First-principles data

formula; symmetry; system; method; result; lab value
MgZnSe2; R3m, no. 160; external pressure of 6 GPa; r2SCAN meta-GGA; "a-axis lattice constant 3.978 Å; unit-cell parameter c 19.60 Å; calculated density 4.593 g/cm3; mean distance to the closest neighbouring atom 2.416 Å; shortest Se nearest-neighbour distance 2.392 Å; maximum distance from Se to its first-shell neighbors 2.495 Å"; -
BSeF; P3m1, no. 156; -; r2SCAN+D3(BJ); "a-axis lattice constant 3.273 Å; calculated density 3.831 g/cm3; mean distance to the closest neighbouring atom 1.600 Å"; -
BaScLiSSe2; Cmcm, no. 63; ε_biax = +1% in the (100) plane; r2SCAN meta-GGA; "a-axis lattice constant 4.069 Å; unit-cell parameter b 13.90 Å; unit-cell parameter c 10.12 Å; calculated density 4.400 g/cm3; mean distance to the closest neighbouring atom 2.587 Å; shortest S nearest-neighbour distance 2.361 Å"; -
Ir5Pt3; P4/mmm, no. 123; external pressure of 7.5 GPa; r2SCAN meta-GGA; "a-axis lattice constant 2.722 Å; unit-cell parameter c 15.45 Å; calculated density 22.43 g/cm3; mean distance to the closest neighbouring atom 2.684 Å; shortest Ir nearest-neighbour distance 2.646 Å; maximum distance from Ir to its first-shell neighbors 2.771 Å"; -
ZrAuAl; P63/mmc, no. 194; +3% strain applied along the [11-20] axis; r2SCAN meta-GGA; "a-axis lattice constant 4.485 Å; unit-cell parameter c 6.287 Å; calculated density 9.452 g/cm3; mean distance to the closest neighbouring atom 2.724 Å; shortest Au nearest-neighbour distance 2.580 Å; maximum distance from Au to its first-shell neighbors 2.616 Å"; -
ZrN; P-62m; +1.2% biaxial strain in the (0001) plane; r2SCAN meta-GGA; "a-axis lattice constant 5.541 Å; unit-cell parameter c 3.030 Å; calculated density 6.508 g/cm3; mean distance to the closest neighbouring atom 2.231 Å; shortest Zr nearest-neighbour distance 2.210 Å; maximum distance from Zr to its first-shell neighbors 2.273 Å"; unstrained ZrN (Fm-3m): density 7.32 g/cm³ (theoretical density)
Zn6S5Se; R3m, no. 160; -; r2SCAN meta-GGA; "a-axis lattice constant 3.841 Å; unit-cell parameter c 56.57 Å; calculated density 4.352 g/cm3; mean distance to the closest neighbouring atom 2.341 Å"; -
MgB2SeS3; Cm, no. 8; -; HSE06 hybrid DFT; "a-axis lattice constant 9.752 Å; unit-cell parameter b 5.264 Å; unit-cell parameter c 6.859 Å; calculated density 2.870 g/cm3; mean distance to the closest neighbouring atom 2.032 Å; β (conventional cell) 133.4 degrees"; -
Pb2Fe2OS2F2; I4/mmm, no. 139; -; r2SCAN meta-GGA; "a-axis lattice constant 3.993 Å; unit-cell parameter c 18.61 Å; calculated density 7.213 g/cm3; mean distance to the closest neighbouring atom 2.365 Å; shortest O nearest-neighbour distance 1.996 Å; maximum distance from O to its first-shell neighbors 1.996 Å"; -
SrLa2InN; P4/mmm, no. 123; -; r2SCAN meta-GGA; "a-axis lattice constant 5.137 Å; unit-cell parameter c 5.253 Å; calculated density 5.920 g/cm3; mean distance to the closest neighbouring atom 2.793 Å"; -
AuF2; Cmce; +2% uniaxial strain along [001]; r2SCAN+D3(BJ); "a-axis lattice constant 5.896 Å; unit-cell parameter b 5.850 Å; unit-cell parameter c 5.305 Å; calculated density 8.529 g/cm3; mean distance to the closest neighbouring atom 2.088 Å; shortest F nearest-neighbour distance 2.088 Å"; -
Cu2CdGeTe4; I-42m, no. 121; +1.6% strain applied along the [001] axis; r2SCAN meta-GGA; "a-axis lattice constant 6.146 Å; unit-cell parameter c 12.19 Å; calculated density 5.932 g/cm3; mean distance to the closest neighbouring atom 2.617 Å; shortest Cu nearest-neighbour distance 2.575 Å; maximum distance from Cu to its first-shell neighbors 2.575 Å"; "unstrained Cu2CdGeTe4 (stannite, I-42m): density 6.12 g/cm³ (300 K, X-ray); unstrained Cu2CdGeTe4 (tetragonal, I-42m): a = 6.114 Å (XRD)"
CsLuS2; P63/mmc, no. 194; -; r2SCAN meta-GGA; "a-axis lattice constant 3.997 Å; unit-cell parameter c 16.05 Å; calculated density 5.564 g/cm3; mean distance to the closest neighbouring atom 2.903 Å"; a = 3.98 Å
Cu2Al2SeSTe2; C2, no. 5; -1.5% strain applied along the [010] axis; r2SCAN meta-GGA; "a-axis lattice constant 12.76 Å; unit-cell parameter b 5.676 Å; unit-cell parameter c 5.785 Å; calculated density 4.853 g/cm3; mean distance to the closest neighbouring atom 2.388 Å; shortest Te nearest-neighbour distance 2.562 Å"; -
SrOs2O6; P-31m, no. 162; -; r2SCAN meta-GGA; "a-axis lattice constant 5.305 Å; unit-cell parameter c 5.129 Å; calculated density 7.493 g/cm3; mean distance to the closest neighbouring atom 2.012 Å; average nearest-neighbor distance around Os (CN = 6) 1.946 Å"; -
KLuO2; P63/mmc, no. 194; -; r2SCAN meta-GGA; "a-axis lattice constant 3.367 Å; unit-cell parameter c 12.38 Å; calculated density 6.723 g/cm3; mean distance to the closest neighbouring atom 2.380 Å"; -
Mo3S3Se2Te; Cm; +0.75% biaxial strain in the (001) plane; r2SCAN+D3(BJ); "a-axis lattice constant 17.07 Å; unit-cell parameter b 3.300 Å; unit-cell parameter c 6.756 Å; calculated density 6.092 g/cm3; mean distance to the closest neighbouring atom 2.465 Å; shortest S nearest-neighbour distance 2.395 Å"; -
fluorite-type AuIn2; -; -; r2SCAN meta-GGA; "a-axis lattice constant 6.575 Å; calculated density 9.967 g/cm3; mean distance to the closest neighbouring atom 2.847 Å; shortest In nearest-neighbour distance 2.847 Å; maximum distance from In to its first-shell neighbors 2.847 Å"; a = 6.502 Å (fluorite), density 10.3 g/cm³
GeSiC; P3m1, no. 156; -; r2SCAN meta-GGA; "a-axis lattice constant 3.340 Å; unit-cell parameter c 8.686 Å; calculated density 4.461 g/cm3; mean distance to the closest neighbouring atom 1.965 Å; shortest Si nearest-neighbour distance 1.898 Å; maximum distance from Si to its first-shell neighbors 2.008 Å"; -
MgLaNO; Pmc21, no. 26; -; HSE06 hybrid DFT; "a-axis lattice constant 3.965 Å; unit-cell parameter b 6.080 Å; unit-cell parameter c 5.423 Å; calculated density 4.908 g/cm3; mean distance to the closest neighbouring atom 2.123 Å"; -
GaBPSb; I212121; -; HSE06 hybrid DFT; "a-axis lattice constant 5.319 Å; unit-cell parameter b 5.410 Å; unit-cell parameter c 10.47 Å; calculated density 5.143 g/cm3; mean distance to the closest neighbouring atom 2.189 Å; average nearest-neighbor distance around P (CN = 2) 2.026 Å"; -
ZrSn2S5Se; P3m1, no. 156; ε_biax = -0.8% in the (0001) plane; r2SCAN+D3(BJ); "a-axis lattice constant 3.661 Å; unit-cell parameter c 17.97 Å; calculated density 4.522 g/cm3; mean distance to the closest neighbouring atom 2.578 Å; shortest Se nearest-neighbour distance 2.663 Å; maximum distance from Se to its first-shell neighbors 2.663 Å"; -
SnGe5S2Te4; Cm, no. 8; -2% strain applied along the [100] axis; r2SCAN meta-GGA; "a-axis lattice constant 18.57 Å; unit-cell parameter b 4.084 Å; unit-cell parameter c 8.819 Å"; -
Au4Cu; I4/mmm; -; r2SCAN meta-GGA; "a-axis lattice constant 2.881 Å; unit-cell parameter c 19.68 Å; calculated density 17.31 g/cm3; mean distance to the closest neighbouring atom 2.759 Å"; -
LaCo2BSi; I4mm, no. 107; -; r2SCAN meta-GGA; "a-axis lattice constant 3.701 Å; unit-cell parameter c 10.85 Å; calculated density 6.609 g/cm3; mean distance to the closest neighbouring atom 2.263 Å; average nearest-neighbor distance around Si (CN = 4) 2.217 Å"; -
L21 Co2MnGa; -; ε_biax = -1% in the (111) plane; r2SCAN meta-GGA; "a-axis lattice constant 5.648 Å; calculated density 8.944 g/cm3; mean distance to the closest neighbouring atom 2.437 Å; shortest Ga nearest-neighbour distance 2.438 Å; maximum distance from Ga to its first-shell neighbors 2.469 Å; strain perpendicular to the (111) plane 0.460 %"; unstrained Co2MnGa (L21, Fm-3m): a = 5.77 Å (298 K)
SnGe4Si; Imm2; at 3 GPa; r2SCAN meta-GGA; "a-axis lattice constant 4.027 Å; unit-cell parameter b 4.038 Å; unit-cell parameter c 17.18 Å; calculated density 5.197 g/cm3; mean distance to the closest neighbouring atom 2.446 Å"; -
Mg2PbSnS4; P2/m, no. 10; -; r2SCAN meta-GGA; "a-axis lattice constant 6.767 Å; unit-cell parameter b 3.908 Å; unit-cell parameter c 6.940 Å; calculated density 4.809 g/cm3; mean distance to the closest neighbouring atom 2.722 Å; β (conventional cell) 109.0 degrees"; -
W2N; P63/mmc, no. 194; -; r2SCAN meta-GGA; "a-axis lattice constant 2.852 Å; unit-cell parameter c 10.32 Å; calculated density 17.44 g/cm3; mean distance to the closest neighbouring atom 2.180 Å; shortest N nearest-neighbour distance 2.180 Å; maximum distance from N to its first-shell neighbors 2.180 Å"; W2N (cubic, Fm-3m): density 17.7 g/cm³
Fe5Ga; Cmmm, no. 65; ε_biax = +0.8% in the (001) plane; r2SCAN meta-GGA; "a-axis lattice constant 4.013 Å; unit-cell parameter b 12.00 Å; unit-cell parameter c 3.028 Å; calculated density 7.950 g/cm3; mean distance to the closest neighbouring atom 2.490 Å; shortest Ga nearest-neighbour distance 2.514 Å"; -
NaCaAt3; P63/mmc; at 1 GPa; r2SCAN meta-GGA; "a-axis lattice constant 8.360 Å; unit-cell parameter c 7.437 Å; calculated density 5.113 g/cm3; mean distance to the closest neighbouring atom 3.362 Å; shortest At nearest-neighbour distance 3.157 Å; maximum distance from At to its first-shell neighbors 3.157 Å"; -
eta-AuSn4; Ccce; -; r2SCAN meta-GGA; "a-axis lattice constant 6.490 Å; unit-cell parameter b 12.03 Å; unit-cell parameter c 6.533 Å; calculated density 8.747 g/cm3; mean distance to the closest neighbouring atom 2.891 Å; average nearest-neighbor distance around Sn (CN = 4) 2.978 Å"; "a = 6.547, b = 11.757, c = 6.496 Å (X-ray diffraction, on the paper's own axes); AuSn4 (η, PtSn4 type, Aea2): density 9.2 g/cm³"